DFT results

Crystal & Symmetry & Case & measured & Method & Remark & Result \\
\hline
HfZrNb2O8 & Pmm2, #25 & under 7.5 GPa & - & PET-MAD-S 1.6 (machine-learned potential) & - & volume per atom 10.4 Å^3/atom \\
K2TaNbO6 & P4/mmm, #123 & +1% (001) biaxial strain & - & PET-OMat-S (machine-learned potential) & - & volume per atom 13.4 Å^3/atom \\
Ba2YTi3O8 & P4/mmm, #123 & [001], [100] shear strain component = +4.5% & - & RPBE & - & N(E) within ~0.4 eV of EF 0.321 states/eV per atom \\
Cd4SSe2Te & P3m1, #156 & +1% (0001) biaxial strain & - & DFT-PBEsol & - & lattice strain Δd/d0 of the (0001) planes -0.942 % \\
CsSnF3 & Pm-3m & - & CsSnF3 (P21/c): volume 22.72 Å³/atom (296 K, diffraction) & DFT (LDA) & - & volume per atom 19.7 Å^3/atom \\
gold dioxide & Cmcm, #63 & -1.5% (001) biaxial strain & - & r²SCAN+rVV10 & - & N(E) within ~0.2 eV of EF 0.764 states/eV per atom \\
GeSi3C6 & Cm, #8 & +2% biaxial strain in (001), no Poisson relaxation & - & MACE-MPA-0 (machine-learned potential) & doubtful: this method may have relaxed the cell to another structure than the given one & strain energy per atom 8.084 meV/atom; average of the two in-plane principal stresses (tension taken as positive) 5.942 GPa \\
Al4P3As & Cm & -2.4% uniaxial strain along [010] & - & GFN1-xTB (tight binding) & - & strain energy per atom 3.953 meV/atom; uniaxial tensile stress (negative in compression) -2.506 GPa \\
HfSiO4 & Cmmm & - & - & DFT-PBEsol & - & incompressibility 257 GPa \\
β-tridymite SiO2 & P63/mmc & -2% uniaxial strain along [1-100] & - & DFT (LDA) & - & strain energy per atom 3.078 meV/atom; uniaxial tensile stress (negative in compression) -2.862 GPa \\
HgZnS2 & P3m1, #156 & - & - & PW91 & without LO-TO splitting & highest optical phonon frequency at Γ 330 cm⁻¹ \\
beta-gallium sesquiselenide & Cc, #9 & - & volume 24.56 Å³/atom (diffraction) & PET-OMAD-S (machine-learned potential) & - & volume per atom 24.3 Å^3/atom \\
metallic silver & - & - & volume 16.87 Å³/atom (diffraction) & PW91 & - & volume per atom 18.0 Å^3/atom \\
ilmenite-type MnNiO3 & R-3 & +0.8% biaxial strain in the (0001) plane & unstrained MnNiO3 (R-3): ordered moment 2.2 μB (for Mn, neutron diffraction) & DFT-PBEsol & - & maximum local spin moment 2.469 μB \\
MgCd2Zn3O6 & C222, #21 & - & - & SevenNet-0 (machine-learned potential) & - & volume per atom 13.8 Å^3/atom \\
Mo3ReS8 & P-6m2 & -3% biaxial strain in the (0001) plane & - & PBE+D3(BJ) & - & lattice strain Δd/d0 of the (0001) planes 1.878 % \\